compound	symmetry	system	experimental value	functional	remark	result
Ba2Ag2IBr5	Cm	-	-	DFT-PBEsol	-	speed of sound (longitudinal, polycrystalline) 2.617 km/s; speed of sound (shear waves, polycrystal) 1.283 km/s; Debye temperature (elastic) 132.9 K
gray tin (tin)	-	+1.6% uniaxial strain along [001]	unstrained Sn (Fd-3m): volume 34.19 Å³/atom (diffraction)	GFN1-xTB (tight binding)	-	atomic volume 34.5 Å³/atom
Ti2Cr	Cmcm, no. 63	+1.2% uniaxial strain along [010]	-	DFT (LDA)	-	DOS near EF (about ±0.2 eV) 1.481 states/eV per atom
TaIrNi	Imm2, no. 44	-	-	DFT-r2SCAN	-	ΔHf -0.45 eV atom⁻¹
ordered AlP0.6As0.4	Imm2, no. 44	at 1 GPa	-	GW (G0W0@r²SCAN)	-	computed lowest direct band-gap energy E_dir 2.132 eV
half-Heusler NbIrGe	F-43m, no. 216	-	-	DFT-r2SCAN	-	crystal density 11.07 g/cm³; mean distance to the closest neighbouring atom 2.593 Å; length of lattice vector a 5.988 Å; Ge-site bond length averaged over the 4 nearest neighbours 2.593 Å
ordered MgS0.5Te0.5	P3m1, no. 156	-	-	DFT-r2SCAN	-	atomic volume 27.9 Å³/atom
LiAcPb2Se4	I4/mmm	-	-	SevenNet-l3i5 (machine-learned potential)	-	Voigt–Reuss–Hill shear modulus 21.13 GPa; VRH Young's modulus 53.69 GPa; second-order elastic constant C11 99.80 GPa; second-order elastic constant C12 15.14 GPa; second-order elastic constant C13 13.22 GPa; second-order elastic constant C33 72.30 GPa
Cd5STe4	I-4	-	-	DFT-r2SCAN	without LO-TO splitting	highest-frequency Γ mode without LO–TO splitting 252 1/cm
RbCdIrBr4Cl2	C2	+3.6% biaxial strain in the (100) plane	-	DFT-r2SCAN	-	longest Rb–X distance (X = first-shell neighbor) 3.807 Å
AlB2-type niobium diboride	-	-	-	PET-OMAD-S (machine-learned potential)	without LO-TO splitting	highest-frequency Γ mode without LO–TO splitting 765 1/cm
Ba4Zn4SiGePb2	Imm2, no. 44	-	-	DFT-HSE06	-	atomic volume 30.5 Å³/atom
Ba2SrInC	P4/mmm, no. 123	-	-	MACE-MPA-0 (machine-learned potential)	doubtful: the cell is unstable against strain in DFT	Voigt–Reuss–Hill shear modulus 14.64 GPa; VRH Young's modulus 36.58 GPa; second-order elastic constant C11 41.97 GPa; second-order elastic constant C12 15.77 GPa; second-order elastic constant C13 13.56 GPa; second-order elastic constant C33 49.40 GPa
MgAl2O4 spinel	Fd-3m	-3% biaxial strain in the (110) plane, other dimensions held	-	DFT-r2SCAN	-	mean distance to the closest neighbouring atom 1.877 Å; minimum first-shell distance around O 1.873 Å; longest O–X distance (X = first-shell neighbor) 1.899 Å
Sr2WAlO6	Fm-3m	-	-	DFT-r2SCAN	-	DOS near EF (about ±0.4 eV) 0.427 states/eV per atom; maximum phonon frequency at Γ (simulation cell) 862.3 1/cm
LiCu2SbS4	I-42m	on the lattice of LiCu2BiS4	-	DFT-HSE06	-	computed electronic band gap 1.41 eV
dinickel silicide	P4/nmm, no. 129	-	Ni2Si (P63/mmc): volume 10.22 Å³/atom (diffraction)	DFT-PBEsol	-	atomic volume 11.2 Å³/atom
Sb2SO6	C2/c, no. 15	-2.25% biaxial strain in the (010) plane	-	DFT-HSE06	-	computed lowest direct band-gap energy E_dir 4.471 eV
Hf3Se4Te2	C2/m, no. 12	-4.5% biaxial strain in the (100) plane	-	optB88-vdW	-	atomic volume 27.1 Å³/atom
Bi2OSe2	Cmc21, no. 36	-	-	vdW-DF2	-	electron band mass 0.32 m₀
Mn2NiSi	P4/mmm	-	-	DFT-PBEsol	-	ΔHf -0.32 eV atom⁻¹
Zr4RuCu	Cmmm, no. 65	-1% biaxial strain in the (100) plane	-	DFT-PBEsol	-	atomic volume 18.4 Å³/atom
chalcopyrite AgGaS2	I-42d	-1.5% biaxial strain in the (001) plane	-	DFT-PBEsol	-	lowest zone-center optical phonon frequency (negative if imaginary) 34.95 1/cm
AuP	Imma, no. 74	-	-	DFT-PBEsol	doubtful	lattice constant b 8.969 Å